SCAN gives ZrTi3Si2Ge2 (space group Pmm2) (remark: doubtful: it includes the strain energy of another functional's geometry) a formation energy of -0.52 eV atom⁻¹. As measured, CO2 (Pa-3) has a volume of 14.82 Å³/atom (150 K, diffraction). PBEsol gives CO2 (space group I-42d) a V/N of 7.6 Å³ per atom.